{"compound": "Zr2CSe", "space_group": "R-3m", "method": "DFT-PBEsol", "lattice parameter along the a axis [angstrom]": 3.453, "c [angstrom]": 18.78, "crystal density [g/cm³]": 7.025, "mean distance to the closest neighbouring atom [angstrom]": 2.434, "minimum atomic pair distance r_min [angstrom]": 2.316}
{"compound": "Sc4InN5", "space_group": "R-3m", "system": "Hf substituting for Sc (site 1 of 2), 8.33% Hf", "method": "DFT-r2SCAN", "lattice parameter along the a axis [angstrom]": 3.217, "c [angstrom]": 39.18, "average distance from the dopant site to its 6 nearest neighbors [angstrom]": 2.225, "volume change per atom [%]": -0.086}
{"compound": "ordered Al0.8Ga0.2N", "space_group": "R-3m", "method": "DFT-PBEsol", "lattice parameter along the a axis [angstrom]": 2.886, "c [angstrom]": 35.37}
{"compound": "CsCl-type RuSi", "method": "DFT-PBEsol", "lattice parameter along the a axis [angstrom]": 2.911, "expt.": "a = 2.909 Å (CsCl type)"}
{"compound": "K2Sn2O3", "space_group": "I213", "method": "DFT-PBEsol", "lattice parameter along the a axis [angstrom]": 8.316}
{"compound": "InTeI", "system": "2D form", "method": "DFT-PBE", "lattice parameter along the a axis [angstrom]": 7.819, "b-axis lattice constant [angstrom]": 8.523, "thickness t measured between outermost atomic centres [angstrom]": 5.085}
{"compound": "ordered Sn0.1Ge0.9", "space_group": "R3m", "method": "DFT-PBEsol", "lattice parameter along the a axis [angstrom]": 4.081, "c [angstrom]": 49.94}
{"compound": "PtHg2", "space_group": "P4/mmm", "method": "DFT-r2SCAN", "lattice parameter along the a axis [angstrom]": 4.789, "c [angstrom]": 2.954, "expt.": "a = 4.687, c = 2.913 Å (diffraction)"}